Q: What does DFT-PBEsol give for monoclinic HgCdBeTe3 (Cm, #8)?
A: The transverse sound velocity vt of the polycrystalline aggregate is 1.717 km s⁻¹ and the Debye temperature from elastic wave velocities is 185.0 K.

Task: estimate the HSE06+D3 result for rhombohedral Cu2TeBr6 (R-3, #148) (+1.2% uniaxial strain along [1-100]) (remark: doubtful: the cell may not be fully relaxed).
Answer: axial stress under uniaxial loading (tensile positive) 0.520 GPa

Q: What does HSE06+D3(BJ) give for NbSn3S8 (P-3m1)?
A: The ΔHf is -0.7 eV/atom.

Task: estimate the DFT-r2SCAN result for rhombohedral VWC2 (R-3m, #166).
Answer: ρ 11.09 g/cm3, average nearest-neighbour interatomic distance 2.118 Å, lattice parameter a 3.017 Å, c lattice constant 14.74 Å and average V-site bond length (6 nearest neighbors) 2.105 Å

Q: What does DFT-r2SCAN give for tetragonal AlScCu2Se4 (I-42m, #121)?
A: The average volume per atom is 23 Å³/atom.

In the lab, unstrained Ca3SiO (Imma) shows a band gap of 0.87 eV (powder, diffuse reflectance).
Q: What does DFT-HSE06 give for orthorhombic Ca3SiO (Imma, #74) (-3.6% uniaxial strain along [010], other dimensions held)?
A: The computed smallest valence-to-conduction band gap at the same k-point is 0.299 eV, the E(ε) − E(0) is 12.38 meV per atom and the axial stress under uniaxial loading (tensile positive) is -5.641 GPa.

Task: estimate the DFT-r2SCAN result for orthorhombic Ti2CN (Cmc21, #36) (remark: doubtful).
Answer: bulk resistivity at room temperature 96 uOhm cm

Q: What does EV93 give for ScPdAs (F-43m)?
A: The harmonic average of the effective mass of holes over crystal directions is 0.210 m0.

Q: What does evGW0@r²SCAN give for rhombohedral ordered Sc0.6Al0.4N (R-3m, #166) (+3% biaxial strain in the (0001) plane)?
A: The computed band gap is 1.8 eV.

Experimentally, unstrained BaO2 (I4/mmm) has a static permittivity of 10.7 (298 K, at 2 MHz).
Task: estimate the DFT-PBEsol result for tetragonal BaO2 (I4/mmm) (+1.5% uniaxial strain along [001], other dimensions held).
Answer: ε(0) 17

Q: What does MACE-MPA-0 (machine-learned potential) give for Ti2MoVN4 (P3m1)?
A: The C44 is 131.0 GPa, the Voigt-Reuss-Hill Poisson ratio ν_VRH is 0.296, the longitudinal wave velocity of the polycrystalline aggregate is 9.458 km s⁻¹, the transverse sound velocity vt of the polycrystalline aggregate is 5.094 km s⁻¹ and the Debye temperature from elastic wave velocities is 795.5 K.

Q: What does DFT-PBEsol give for hexagonal Zn6ScMg2 (P6/mmm, #191)?
A: The electronic density of states near the Fermi level (within about 0.2 eV) is 0.498 states/eV per atom, the GH is 35.92 GPa, the E_Hill is 92.45 GPa, the C11 is 145.3 GPa, the C12 is 53.47 GPa and the C13 is 42.43 GPa.